Computed values

TiAlFeO5 [C2/m, #12] by r2SCAN+U → incompressibility 188 GPa
ZrHf2N4 [Cmcm, #63] by r2SCAN → ρ_calc 9.99 g/cm3, energy relative to competing phases -5 meV/atom, cohesive energy 7.22 eV atom⁻¹
Hf2S [P63/mmc] by the RPA on formation and cohesion (on r2SCAN's orbitals) → RPA cohesive energy 6.27 eV atom⁻¹, compound formation energy from RPA total energies -1.13 eV atom⁻¹
CaBe2As2 [P-3m1], (10-11) surface by r2SCAN → valence band maximum below the vacuum level 3.9 eV
ZrBa6S8 [Fm-3m, #225] by r2SCAN+rVV10 → shear modulus G 26 GPa, Young's modulus E 65 GPa
Bi2NiO6 [P42/mnm], double counting: following, bands: r2scan, kelvin: 600 by r2SCAN+DMFT at 600 K → spectral weight on magnetic ions normalised to the total at the poorer edge of the DMFT energy gap, assigned 0 if there is no gap or a broad band sets it 0.00 %
Co2Sc5 [C2/c, #15] by r2SCAN → E_form -0.1 eV atom⁻¹
Ca3Cs2I8 [P-1, #2], no spin by r2SCAN+rVV10 → V/N 49 Å^3/atom
magnesium scandium sulfide [Fd-3m, #227] by r2SCAN → ρ_calc 2.66 g/cm3, energy relative to competing phases -14 meV/atom, cohesive energy 5.15 eV atom⁻¹
Y4GaS2 [Cmcm] by r2SCAN → ρ_calc 4.82 g/cm3, energy relative to competing phases 2 meV/atom, cohesive energy 5.15 eV atom⁻¹, Fermi-level density of states 0.59 per eV per atom
Ga3ZnTi2 (010) [Cmmm, #65] by r2SCAN → electron work function 4.2 eV
Ba8As5H [I-4, #82] by the RPA on formation and cohesion (on r2SCAN's orbitals) (remark: from grey As) → compound formation energy from RPA total energies -1.21 eV atom⁻¹
Zn2MgSe3 [Cc, #9] by r2SCAN+rVV10 → ρ_calc 4.60 g/cm3, energy relative to competing phases 20 meV/atom, cohesive energy 3.24 eV atom⁻¹
Zn3CuSr2 [Imm2, #44] by r2SCAN → V/N 24 Å^3/atom
Ti5S4 (110) [I4/m, #87] by r2SCAN → electron work function 3.5 eV
Cu7Ge [Fm-3m, #225] by r2SCAN → ρ_calc 9.05 g/cm3, energy relative to competing phases 11 meV/atom, cohesive energy 3.88 eV atom⁻¹, Fermi-level density of states 0.23 per eV per atom
W2Al [P42/mnm] by r2SCAN → shear modulus G 132 GPa, Young's modulus E 336 GPa
In3Au5Rb2 [C2/m, #12] by r2SCAN → incompressibility 50 GPa
In3ScSe6 [R3, #146] by a photovoltaic cell's simulation (drift-diffusion, with HSE06's gap and AMSET on r2SCAN's bands) → laser power converter efficiency at a wavelength of 638 nm 29.8 %, PV cell fill factor under monochromatic laser light at 638 nm 78 %, short-circuit responsivity under a 638 nm laser 510 mA/W, open-circuit voltage under 638 nm laser illumination 0.75 V
Ruddlesden-Popper Mn2K3F7 by the RPA on the spins' coupling (on r2SCAN+U's orbitals) → FM stabilisation energy in the random-phase approximation (RPA) -23 meV per magnetic atom, RPA superexchange coupling across one anion -4.5 meV
chromium gallium carbide MAX phase [P6_3/mmc, #194] by PBEsol → incompressibility 191 GPa [lab value: bulk modulus 188 GPa (MAX phase)]
Ni2Mn (311) [Cmmm, #65] by r2SCAN → electron work function 4.6 eV
Cu2V2O7 [Fdd2] by r2SCAN → maximum local magnetic moment 0.65 μB, magnetic polarization J 0.00 T, energy of the lowest non-ferromagnetic order relative to the ferromagnetic state -10 meV per magnetic atom [lab value: ordered moment 0.84 μB (for Cu, 5 K, neutron powder diffraction)]
Ni2Dy3Ge3 [Cmcm, #63] by HSE06 → HSE06 bulk modulus 103 GPa, shear modulus (HSE06) 70 GPa, elastic modulus E at the HSE06 level 171 GPa
ScZr2N [Cmmm] by PBEsol → magnetic moment 0.0 μ_B/atom
Cr3Cu3Te8 [R-3m, #166] by r2SCAN → ρ_calc 6.52 g/cm3, energy relative to competing phases 34 meV/atom, cohesive energy 3.16 eV atom⁻¹, Fermi-level density of states 0.43 per eV per atom
aluminum thiophosphate [P222, #16] by r2SCAN+rVV10 → ρ_calc 2.04 g/cm3, energy relative to competing phases 23 meV/atom, cohesive energy 3.93 eV atom⁻¹
β-Si3N4 [P63/m] by diffusion Monte Carlo on cohesion (with LDA's fixed nodes, against r2SCAN) → diffusion Monte Carlo correction to the cohesive energy 0.09 eV atom⁻¹
SnVO5P [P-1, #2] by r2SCAN+U → shear modulus G 45 GPa, Young's modulus E 113 GPa
FeSc3Ge3 [C2/m, #12] by r2SCAN → incompressibility 99 GPa
strontium nickel tungstate [P2_1/c, #14] by r2SCAN → calculated electronic band gap 2.8 eV [lab value: Sr2NiWO6 (I4/m): band gap 3.17 eV (powder, diffuse reflectance)]
NiVTa (213) [Amm2, #38], no spin by r2SCAN → surface energy γ 2.9 J/m2